Calculated properties

| formula | symmetry | system | lab value | theory | remark | result |
|---|---|---|---|---|---|---|
| LiMgBi | P4/nmm | - | - | DFT-PBEsol | - | crystallographic density Dx 5.848 g/cm³; mean NN distance 2.886 Å; a-axis lattice constant 4.322 Å; length of lattice vector c 7.304 Å; Bi-site bond length averaged over the 9 nearest neighbours 2.984 Å |
| Zr₂NbN₃ | Immm | - | - | DFT-PBE | - | crystallographic density Dx 7.527 g/cm³; mean NN distance 2.255 Å; a-axis lattice constant 3.209 Å; b-axis lattice constant 4.528 Å; length of lattice vector c 9.638 Å; Zr-site bond length averaged over the 6 nearest neighbours 2.266 Å |
| FeCr₂S₄ | Fd3̄m | uniaxial strain ε = +2.4% along [110] | unstrained FeCr2S4 (daubréelite, Fd-3m): density = 3.866 g/cm³ (X-ray density) | DFT-PBEsol | - | crystallographic density Dx 4.162 g/cm³; mean NN distance 2.263 Å; shortest center-to-vertex distance in the Fe coordination polyhedron 2.220 Å; distance from Fe to its farthest first-shell neighbor 2.234 Å; avg. transverse strain εT -0.747 % |
| W2S3Se | Cm | - | - | PBE+D3(BJ) | - | crystallographic density Dx 8.358 g/cm³; mean NN distance 2.426 Å; a-axis lattice constant 12.40 Å; b-axis lattice constant 3.188 Å; length of lattice vector c 5.515 Å; β (conventional cell) 98.40 ° |
| Bi2O2Te | I4/mmm | - | a = 3.98, c = 12.7 Å (tetragonal layered) | DFT-PBE | - | crystallographic density Dx 9.203 g/cm³; mean NN distance 2.584 Å; a-axis lattice constant 4.021 Å; length of lattice vector c 12.89 Å; Te-site bond length averaged over the 20 nearest neighbours 3.709 Å |
| RuIrGeSi | P2₁ | - | - | DFT-r2SCAN | - | crystallographic density Dx 11.44 g/cm³; mean NN distance 2.382 Å; a-axis lattice constant 4.807 Å; b-axis lattice constant 4.850 Å; length of lattice vector c 4.906 Å; β (conventional cell) 91.31 ° |
| Nb₃Si₄C₅Ge₂ | Cm | - | - | DFT-PBEsol | - | crystallographic density Dx 5.750 g/cm³; mean NN distance 1.974 Å; a-axis lattice constant 12.38 Å; b-axis lattice constant 3.102 Å; length of lattice vector c 8.996 Å; β (conventional cell) 94.27 ° |
| monoclinic ZrO2 | P21/c | - | density = 5.826 g/cm³ (baddeleyite), a = 5.147, b = 5.205, c = 5.319 Å (powder XRD, on the paper's own axes) | DFT-PBEsol | - | crystallographic density Dx 5.856 g/cm³; mean NN distance 2.084 Å; a-axis lattice constant 5.131 Å; b-axis lattice constant 5.215 Å; length of lattice vector c 5.297 Å; β (conventional cell) 99.58 ° |
| PbCd₂S₃ | Cc | P1 ordering | - | DFT-PBEsol | - | crystallographic density Dx 5.426 g/cm³; mean NN distance 2.550 Å; a-axis lattice constant 7.322 Å; b-axis lattice constant 13.58 Å; length of lattice vector c 6.925 Å; β (conventional cell) 110.1 ° |
| Fe7Rh4Ni3 | Pm | - | - | DFT-PBEsol | - | crystallographic density Dx 9.853 g/cm³; mean NN distance 2.499 Å; a-axis lattice constant 5.741 Å; b-axis lattice constant 3.574 Å; length of lattice vector c 8.120 Å; β (conventional cell) 98.15 ° |
| W₂CrReO₁₂ | Imm2 | - | - | DFT-PBEsol | - | crystallographic density Dx 6.162 g/cm³; mean NN distance 1.785 Å; a-axis lattice constant 7.392 Å; b-axis lattice constant 7.409 Å; length of lattice vector c 7.852 Å; Re-site bond length averaged over the 5 nearest neighbours 1.838 Å |
| Nb₄Pt₃P₈ | P4̄m2 | - | - | DFT-PBE | - | crystallographic density Dx 8.540 g/cm³; mean NN distance 2.531 Å; a-axis lattice constant 3.638 Å; length of lattice vector c 17.70 Å; mean radius of the first coordination shell around the platinum site 2.521 Å |
| Rh3O4 | Fd-3m | - | - | DFT-PBE | - | crystallographic density Dx 7.511 g/cm³; mean NN distance 2.065 Å; a-axis lattice constant 8.703 Å; mean radius of the first coordination shell around the rhodium site 2.069 Å |
| Li₂AuCuCd₄ | R3m | - | - | DFT-PBE | - | crystallographic density Dx 8.375 g/cm³; mean NN distance 2.773 Å; a-axis lattice constant 4.662 Å; length of lattice vector c 22.88 Å; Cu-site bond length averaged over the 14 nearest neighbours 3.042 Å |
| RbLaSn₂O₆ | I4̄2m | - | - | DFT-PBEsol | - | crystallographic density Dx 6.876 g/cm³; mean NN distance 2.180 Å; a-axis lattice constant 5.693 Å; length of lattice vector c 8.312 Å; Rb-site bond length averaged over the 8 nearest neighbours 2.813 Å |
| YInAl₂O₆ | R32 | - | - | DFT-PBE | - | crystallographic density Dx 5.683 g/cm³; mean NN distance 1.965 Å; a-axis lattice constant 5.271 Å; length of lattice vector c 12.89 Å; In-site bond length averaged over the 3 nearest neighbours 2.126 Å |
| Fe₂CoPtB₂ | Pma2 | - | - | DFT-PBEsol | - | crystallographic density Dx 11.23 g/cm³; mean NN distance 2.140 Å; a-axis lattice constant 4.401 Å; b-axis lattice constant 5.080 Å; length of lattice vector c 5.123 Å; Pt-site bond length averaged over the 15 nearest neighbours 2.582 Å |
| β-HgS | F4̄3m | - | density = 7.73 g/cm³ (β (black), powder), a = 5.85 Å (zincblende, 300 K) | DFT-PBE | - | crystallographic density Dx 7.134 g/cm³; mean NN distance 2.601 Å; a-axis lattice constant 6.006 Å; Hg-site bond length averaged over the 4 nearest neighbours 2.601 Å |
| CdInGaO4 | R3m | - | - | DFT-PBEsol | - | crystallographic density Dx 6.692 g/cm³; mean NN distance 2.040 Å; a-axis lattice constant 3.383 Å; length of lattice vector c 27.11 Å; Ga-site bond length averaged over the 5 nearest neighbours 1.951 Å |
| CdMg | Pm-3m | - | - | DFT-PBE | - | crystallographic density Dx 5.248 g/cm³; mean NN distance 3.040 Å; a-axis lattice constant 3.510 Å; Cd-site bond length averaged over the 8 nearest neighbours 3.040 Å |
| ordered Hg₀.₅Zn₀.₅S | R3m | - | - | DFT (LDA) | - | crystallographic density Dx 6.350 g/cm³; mean NN distance 2.352 Å; a-axis lattice constant 3.916 Å; length of lattice vector c 19.50 Å; S-site bond length averaged over the 4 nearest neighbours 2.417 Å |
| NbZr₂TiO₈ | C222 | - | - | DFT-PBEsol | - | crystallographic density Dx 4.735 g/cm³; mean NN distance 2.010 Å; a-axis lattice constant 5.570 Å; b-axis lattice constant 10.20 Å; length of lattice vector c 5.570 Å; Nb-site bond length averaged over the 6 nearest neighbours 2.012 Å |
| Ni₃Ag | Fm3̄m | - | - | DFT-PBE | - | crystallographic density Dx 9.321 g/cm³; mean NN distance 2.542 Å; a-axis lattice constant 5.871 Å; Ag-site bond length averaged over the 8 nearest neighbours 2.542 Å |
| Zr2GeSiO8 | P3m1 | - | - | DFT-PBEsol | - | crystallographic density Dx 2.397 g/cm³; mean NN distance 1.763 Å; a-axis lattice constant 5.666 Å; length of lattice vector c 10.25 Å; Zr-site bond length averaged over the 4 nearest neighbours 1.922 Å |
| WTeO₆ | P4mm | - | - | DFT-PBE | - | crystallographic density Dx 6.078 g/cm³; mean NN distance 1.906 Å; a-axis lattice constant 5.397 Å; length of lattice vector c 3.821 Å; Te-site bond length averaged over the 5 nearest neighbours 1.910 Å |
| Fe₂SiO₄ | I4̄2m | - | Fe2SiO4 (fayalite, Pnma): density = 4.393 g/cm³ (at STP) | DFT (LDA) | not the ground state | crystallographic density Dx 4.295 g/cm³; mean NN distance 1.732 Å; a-axis lattice constant 5.189 Å; length of lattice vector c 5.852 Å; Fe-site bond length averaged over the 4 nearest neighbours 1.974 Å |
| LaB6 | Pm-3m | +1.5% uniaxial strain along [001] | unstrained LaB6 (Pm-3m): density = 4.7 g/cm³ | DFT-r2SCAN | - | crystallographic density Dx 4.662 g/cm³; mean NN distance 1.868 Å; shortest center-to-vertex distance in the La coordination polyhedron 3.054 Å; distance from La to its farthest first-shell neighbor 3.072 Å; avg. transverse strain εT -0.060 % |
| SnC | P63/mmc | - | - | rev-vdW-DF2 | - | crystallographic density Dx 5.243 g/cm³; mean NN distance 2.075 Å; a-axis lattice constant 3.593 Å; length of lattice vector c 7.404 Å; Sn-site bond length averaged over the 3 nearest neighbours 2.075 Å |
| monoclinic Nb₆C₅ | - | - | a = 5.447, b = 9.435, c = 5.447 Å (diffraction, on the paper's own axes) | DFT-PBEsol | - | crystallographic density Dx 7.836 g/cm³; mean NN distance 2.132 Å; a-axis lattice constant 5.442 Å; b-axis lattice constant 9.405 Å; length of lattice vector c 5.429 Å; β (conventional cell) 109.6 ° |
| PdCuNiSn | F-43m | - | - | DFT-PBEsol | - | crystallographic density Dx 10.18 g/cm³; mean NN distance 2.640 Å; a-axis lattice constant 6.097 Å; Pd-site bond length averaged over the 8 nearest neighbours 2.640 Å |
| TaW | P4/nmm | - | - | DFT-PBE | - | crystallographic density Dx 17.73 g/cm³; mean NN distance 2.786 Å; a-axis lattice constant 3.227 Å; length of lattice vector c 6.562 Å; W-site bond length averaged over the 8 nearest neighbours 2.786 Å |
| Na₂SrSiS₄ | I4̄2m | - | Na2SrSiS4 (trigonal, R3c): density = 2.638 g/cm³ (calculated from lattice parameters) | DFT-r2SCAN | - | crystallographic density Dx 2.575 g/cm³; mean NN distance 2.391 Å; a-axis lattice constant 7.073 Å; length of lattice vector c 7.474 Å; Si-site bond length averaged over the 4 nearest neighbours 2.133 Å |